Simulation summary

orthorhombic S [Pbam], at 4.5 GPa | PBEsol | volume 17.4 Å³ per atom [lab value: S (Fddd) at ambient pressure: volume 25.76 Å³/atom (298 K, diffraction)]
tetragonal Sn3Ti2O10 [P42/mnm] | MACE-MPA-0 (machine-learned potential) | volume 11.8 Å³ per atom
tetragonal GaNaTe2 [I4/mcm] | LDA | volume 26.5 Å³ per atom
trigonal Sn2CdAu [P-3m1] | PBE | volume 26.1 Å³ per atom
cotunnite HfO2 [Pnma], -2.25% biaxial strain in the (100) plane | PET-MAD-S 1.6 (machine-learned potential) | volume 9.6 Å³ per atom [lab value: unstrained HfO2 (P21/c): volume 11.53 Å³/atom (diffraction)]
rock-salt CsCl, +1% uniaxial strain along [110] | PBEsol | volume 41.0 Å³ per atom [lab value: unstrained CsCl (Fm-3m): volume 43.24 Å³/atom (diffraction)]
hexagonal Nb5P6 [P63/mcm], -1.5% biaxial strain in the (0001) plane | PBEsol | volume 16.1 Å³ per atom
monoclinic Zn6Se3TeS2 [P2] | PBEsol | volume 20.0 Å³ per atom
tetragonal AlScLa2O6 [P4/mmm], at 1.5 GPa | PBEsol | volume 11.8 Å³ per atom
trigonal Ni2Pt2CoSi4 [P3m1], -1% uniaxial strain along [0001] | PBE | volume 14.3 Å³ per atom
trigonal MoSeTe [P-3m1], -2.4% biaxial strain in the (0001) plane | PET-OMAD-S+D3(BJ) (machine-learned potential) | volume 20.1 Å³ per atom
hexagonal PdLi [P-6m2] | PBE | volume 14.1 Å³ per atom [lab value: volume 13.85 Å³/atom (diffraction)]
rhombohedral PbRu4Si3 [R3] | BLYP | volume 16.3 Å³ per atom
monoclinic SnAl4O8 [C2/m], -0.75% biaxial strain in the (001) plane | SevenNet-0 (machine-learned potential) | volume 10.8 Å³ per atom
tetragonal AlScO3 [I4/mcm] | PBEsol | volume 9.3 Å³ per atom [lab value: AlScO3 (Pnma): volume 9.30 Å³/atom (diffraction)]
orthorhombic Ge3Si11 [Imm2], at 3 GPa | PBE | volume 20.4 Å³ per atom